With r²SCAN+U, we obtain for MnFe₂O₄ (manganese iron oxide) (Imma, #74) a V/N of 11.0 Å³/atom. In the lab, MnFe2O4 (Fd-3m) shows a volume of 10.96 Å³/atom (diffraction).

With DFT-PBEsol, we obtain for cubic Laves phase ScIr₂ (compare: structure) a GGA-PBEsol atomic volume of 16.37 Å³/atom and a PBEsol formation energy of -0.726 eV/atom. Measurements on ScIr2 (Fd-3m) find a volume of 16.53 Å³/atom (diffraction) and a formation enthalpy of -199 kJ/mol (by direct synthesis calorimetry).

Calculations on half-Heusler HfRhSb with DFT-r2SCAN yield a V/N of 20.4 Å³/atom.

With DFT-r2SCAN, we obtain for BaLaCuO₄ (barium lanthanum copper oxide) (I4mm, #107) a heat of formation of -2.43 eV/atom.

With r²SCAN+U, we obtain for AgMnF₆ (silver manganese fluoride) (P1̄, #2) a largest local moment of 2.46 μ_B, a μ0M of 0.23 T and a magnetic energy difference ΔE = E_other − EFM (lowest-energy other order) of -18 meV per magnetic atom.

With DFT-HSE06, we obtain for LuBiGeWO8 (I-4) a heat of formation of -2.17 eV/atom.

Calculations on HfAuAl intermetallic (P4₁22, #91) with DFT-r2SCAN yield a largest local moment of 0.44 μ_B, a μ0M of 0.17 T, a magnitude of the spin polarization at the Fermi level of 28 % and a magnetic energy difference ΔE = E_other − EFM (lowest-energy other order) of 18 meV per magnetic atom.

With DFT-r2SCAN, we obtain for Ba2CrRuO6 (Fm-3m) a heat of formation of -2.38 eV/atom.

With an optimally tuned hybrid with spin-orbit coupling, we obtain for ordered Cd₀.₇₅Zn₀.₂₅S (P4̄m2, #115) a calculated Eg of 2.81 eV.

With r²SCAN+rVV10, we obtain for BOF (Pnma, #62) a heat of formation of -2.78 eV/atom. Experiment gives B3O3F3 (phase not stated) a formation enthalpy of -2454 kJ/mol, or -2.826 eV/atom (298.15 K, solution calorimetry).

Calculations on Li4HgNiO4 (R-3m) with DFT-r2SCAN yield a V/N of 11.8 Å³/atom.

Calculations on Li₂MnI₄ (lithium manganese iodide) (Cmmm, #65) with r²SCAN+rVV10 yield a V/N of 29.7 Å³/atom.

Calculations on CsTl₂NbS₄ (cesium thallium niobium sulfide) (I4̄2m, #121) with r²SCAN+rVV10 yield a V/N of 30.5 Å³/atom.

Calculations on AcPaO4 (Pmmn) with DFT-HSE06 yield a calculated Eg of 4.55 eV.

Calculations on FeMoN2 (P63/mmc) with DFT-r2SCAN yield a magnetization M of 0.00 μB/atom.

With DFT-r2SCAN, we obtain for FeAl₆ intermetallic (Cmcm, #63) a V/N of 14.7 Å³/atom.